DFT results

PBEsol gives the (11-20) face of BiSb3 (space group No. 160) (4.4 Å film) a surface energy of 0.33 J/m².
PBE predicts that a neutral niobium-on-aluminum antisite defect (site 1 of 5) in NbWAl10 (space group No. 149) (36-atom cell, from the pure elements) has an energy of formation of -0.79 eV.
PBE predicts that PbCdTe2 (space group R-3m) has a cell parameter a of 4.492 angstrom and a cell parameter along the c axis of 21.93 angstrom.
HSE06@PBE gives InGaPAs (space group No. 25) (under -1% of biaxial strain in the (100) plane ({100} on the underlying tetragonal axes)) a calculated widest band gap in the vicinity of the Fermi level of 0.875 eV and a calculated gap between the highest occupied and lowest unoccupied levels of 0.875 eV.
PBEsol predicts that the (100) face of WRuN (space group No. 129) (7.0 Å film) has an electron work function of 4.66 eV.
PBEsol gives Ni2Zn2SbAs (space group No. 99) a DOS near E_F (about ±0.4 eV) of 0.395 states/eV per atom.
PBEsol+D3(BJ) gives a phosphorus dopant on a silicon site in Sn7Si (space group No. 215) (1 in 4) a DOS near E_F (about ±0.4 eV) of 0.137 states/eV per atom.
PBE predicts that a tantalum dopant on a titanium site (site 2 of 2) in ZrTi3O8 (space group No. 21) (16.7% Ta) has a calculated widest band gap in the vicinity of the Fermi level of 2.492 eV and a calculated gap between the highest occupied and lowest unoccupied levels of 0.000 eV.
HSE06@PBE predicts that beta-lead(II) oxide (space group No. 57) has a calculated smallest direct gap of 3.188 eV. When PbO (P4/nmm) is measured, the smallest direct gap is 2.84 eV (300 K, optical absorption).
LDA predicts that a free-standing 2D crystal of BiSbS3 (space group No. 11) (2 layers) has an electron affinity of 5.50 eV.
PBE gives the (11-20) face of InGaSb2 (space group No. 156) (6.7 Å film) an ionization potential (IP) of 4.87 eV.
PBEsol predicts that Ti4CoAlN2 (space group No. 187) has a DOS near E_F (about ±0.2 eV) of 0.726 states/eV per atom.
LDA gives a neutral germanium vacancy (site 1 of 3) in SiGe (space group No. 156) (under +1.5% of biaxial strain in the (0001) plane ({111} on the underlying cubic axes), 24-atom cell, Ge-rich) (remark: doubtful: it includes the strain energy of another functional's geometry) an energy of formation of 3.30 eV.
PET-OMat-S (machine-learned potential) gives a copper dopant on a zinc site in CdZnS2 (space group No. 160) (1 in 7) a ΔE_sub of 1.52 eV.
r²SCAN+rVV10 predicts that the (0001) surface of α-quartz GeO2 (space group P3121) (5.8 Å film) has an ionization potential (IP) of 8.54 eV.
PBE+D3(BJ) gives VSSe (space group No. 156) a cell parameter a of 3.221 angstrom, a cell parameter along the c axis of 5.779 angstrom, a density of 5.180 g/cc, a ⟨d_NN⟩ of 2.381 angstrom and a mean layer spacing of 5.779 angstrom.
PBE+D4 gives the (100) face of Cu2NI (space group No. 5) (4.7 Å film) a calculated E_gap of 0.43 eV.
PBEsol predicts that a neutral tungsten-on-titanium antisite defect (site 2 of 2) in Ti3WSi8 (space group No. 5) (36-atom cell) has a DOS near E_F (about ±0.4 eV) of 0.409 states/eV per atom.
r2SCAN predicts that the (001) surface of WNbSi4 (space group I41/amd) (16.0 Å film) has a calculated E_gap of 0.00 eV.
WC gives an antimony dopant on a selenium site (next to 2 Mo and 1 W) in a sheet of WMoSe4 (1 in 24) (remark: doubtful: it includes the strain energy of another functional's geometry) a ΔE_sub of 2.19 eV.
PBE+D3(BJ) gives an iodine dopant on a selenium site (next to 3 Mo) in MoCrS2Se2 (space group No. 156) (12.5% I) (remark: doubtful: the moment doesn't fit the electron count, so bands are partly filled on this k-mesh) a net spin magnetic moment per cell of 0.648 Bohr magnetons and a maximum atom-resolved spin moment of 0.197 Bohr magnetons.
PBE+D3(BJ) gives a neutral oxygen vacancy in rocksalt barium oxide (32-atom cell) (remark: doubtful: a missing or small moment may come from starting with too little spin, or none) a net spin magnetic moment per cell of 0.000 Bohr magnetons and a maximum atom-resolved spin moment of 0.000 Bohr magnetons.
PBEsol gives the (11-20) surface of h-ScN (space group P63/mmc) (9.2 Å film) a surface energy of 1.56 J/m².
PBEsol gives cubic strontium stannate a cell volume per atom of 13.4 Å³/atom. Measurements on SrSnO3 (Pnma) find a volume of 13.07 Å³/atom (diffraction).
LDA predicts that In5GaAs6 (space group No. 8) has a calculated E_gap of 0.00 eV.
PBE gives MgZn3O4 (space group No. 160) a calculated widest band gap in the vicinity of the Fermi level of 1.067 eV and a calculated gap between the highest occupied and lowest unoccupied levels of 1.067 eV. In the lab, Mg0.25Zn0.75O (alloy, wurtzite, P63mc) shows a band gap of 3.8 eV (film, 300 K, optical absorption).
PBE predicts that the (110) face of zincblende copper(I) chloride (space group No. 216) (17.3 Å film) (remark: doubtful: the cells may differ in a second way, such as a distortion that only some of them made, so their differences needn't come from the stated change) has an electron affinity of 3.82 eV.
rev-vdW-DF2 gives a free-standing 2D crystal of TaWS4 (space group No. 6) (1 layer) a formation energy from the elements of -0.99 eV atom⁻¹.
r2SCAN gives Ti2Ru2IrRhAl2 (space group I4mm) a transverse wave speed c_T in a polycrystalline solid of 3.501 km s⁻¹ and a Θ_D (elastic) of 482.5 K.
rSCAN predicts that the (001) surface of CsSrBr3 (space group Pnma) (8.1 Å film) (remark: doubtful: it includes the strain energy of another functional's geometry) has a surface energy of 0.22 J/m².
SCAN predicts that the (001) surface of MgO (space group Fm-3m) (6.4 Å film) has an electron affinity of 1.34 eV. Experiment gives MgO (rocksalt, Fm-3m) an electron affinity of 0.85 eV (300 K).
r2SCAN gives rocksalt lead sulfide a B_0 of 61 GPa. Experimentally, PbS (Fm-3m) has a bulk modulus of 62 GPa (cubic, 293 K, polycrystal average from single-crystal data).